Calculated properties

Q: What does PBE give for the (1 0 0) facet of Cd₃SSeTe (Imm2) (8.9 Å film)?
A: The average distance from each atom to its closest neighbor is 2.616 angstrom, the film thickness (nucleus to nucleus) is 7.144 angstrom and the minimum interatomic distance is 2.519 angstrom.

Experiment gives bulk ZrTiO4 (alloy, Pbcn) a band gap of 3.65 eV (diffuse reflectance at room temperature).
Q: What does PBE give for the (100) facet of zirconium titanate (ZrTiO$_4$) (Pmn2$_1$) (thickness t = 7.8 Å)?
A: The theoretical min. direct gap is 3.857 eV.

When CoFe0.5Al0.5 (Pm-3m) is measured, the ordered moment is 2.68 μB (film, 10 nm, for Fe, 300 K, XMCD sum rules).
Q: What does PBE give for Co2AlFe (P4/mmm)?
A: The density of states within about 0.4 eV of the Fermi energy is 0.513 states/eV per atom, the spin polarization near the Fermi level is -3.84 %, the highest spin magnetic moment among all atomic sites is 2.733 μB and the ΔH$_{mix}$ relative to CoFe (Pm-3m) and CoAl (Pm-3m) is 5.156 meV/atom.

Task: estimate the r2SCAN result for In4Sb3N (P-43m).
Answer: theoretical energy band gap 0.00 eV

Task: estimate the LDA result for SnBiSbTe$_4$ (R3m) (remark: doubtful: the gap is so narrow that the bands may be inverted).
Answer: directionally averaged hole effective mass (harmonic mean) 0.074 m0

Q: What does PBEsol give for a 2D slab of B$_6$P$_5$N?
A: The ionization energy is 5.19 eV.

Task: estimate the MACE-MPA-0 (machine-learned potential) result for the (110) facet of Fe$_3$Co$_2$Ni (P4/mmm) (thickness t = 8.0 Å).
Answer: surface formation energy 2.26 J/m^2

Q: What does PET-MAD-S 1.6 (machine-learned potential) give for SiGeP$_2$Br$_2$ (C2) (remark: doubtful: it includes the strain energy of another functional's geometry)?
A: The ΔH$_{mix}$ relative to SiPBr (Ima2) and GePBr (Ima2) is -42.53 meV/atom.

Q: What does PBE give for the (110) surface of Heusler Ni2MnSn (Fm-3m) (4.3 Å film)?
A: The E$_{vac}$ − E$_F$ is 4.33 eV.

Task: estimate the WC result for the (100) facet of LiAg$_2$Br$_3$ (Cmmm) (thickness t = 8.4 Å).
Answer: CBM depth below vacuum 3.96 eV

Q: What does WC give for the (110) facet of PtInGa (F-43m) (thickness t = 11.1 Å) (remark: doubtful: it includes the strain energy of another functional's geometry)?
A: The surface formation energy is 1.05 J/m^2.

In the lab, In0.5Ga0.5N (alloy, wurtzite, P63mc) shows a band gap of 1.75 eV (film, 295 K, optical absorption).
Q: What does PBEsol give for InGaN$_2$ (P3m1) (with +1.5% equibiaxial strain parallel to (0001) in the ordered crystal's frame)?
A: The theoretical largest energy gap near the Fermi level is 0.226 eV and the theoretical energy separation between the highest filled and lowest empty states is 0.226 eV.